First-principles data

Crystal; Space group; Case; Theory; Remark; Result; experimental value
InGaSb2; P3m1; -; PET-MAD-S 1.6 (machine-learned potential); without LO-TO splitting; highest-frequency Γ mode without LO–TO splitting 205 cm-1; -
orthorhombic VGeSi; F222, No. 22; -; GGA-PBE; -; mean atomic volume 14 Å³ per atom; -
AlB2Sb2P; P3m1; -; MACE-MPA-0 (machine-learned potential); -; formation energy from the elements 0.2 eV/atom; -
rock-salt RbF; Fm-3m; -; r²SCAN; -; static dielectric constant κ 6; static permittivity 6.48 (293 K)
cubic copper; Fm-3m, No. 225; -; GGA-PBE; -; stiffness matrix element C44 77.16 GPa; C44 75.1 GPa (fcc, single crystal, 298 K)
HfZrNi2Si4; Pm; -3% biaxial strain in the (001) plane; DFT-LDA; -; "lattice parameter along the a axis 4.969 angstrom; length of lattice vector b 3.702 angstrom; lattice parameter c 5.795 angstrom; density 7.782 g/cc; nearest-neighbor distance averaged over all atoms 2.401 angstrom; shortest bond length from Ni to its first coordination sphere 2.327 angstrom"; -
orthorhombic diantimony triselenide; Pnma, No. 62; -2.25% biaxial strain parallel to (100); r²SCAN+D3(BJ); -; "lattice parameter along the a axis 12.32 angstrom; length of lattice vector b 3.896 angstrom; lattice parameter c 11.27 angstrom; density 5.899 g/cc; nearest-neighbor distance averaged over all atoms 2.651 angstrom; shortest bond length from Sb to its first coordination sphere 2.609 angstrom"; "Sb2Se3 (orthorhombic, Pnma): a = 11.741, b = 3.962, c = 11.585 Å (40 K, Pnma setting, powder XRD, on the paper's own axes); unstrained Sb2Se3 (orthorhombic, Pnma): density 5.81 g/cm³ (298 K)"
tetragonal Sr₂HfTiO₆; P4/mmm, No. 123; under uniaxial strain of +1% in the [100] direction, other dimensions fixed; r²SCAN; -; "nearest-neighbor distance averaged over all atoms 2.151 angstrom; shortest bond length from O to its first coordination sphere 1.960 angstrom; distance from O to its farthest first-shell neighbor 2.062 angstrom"; -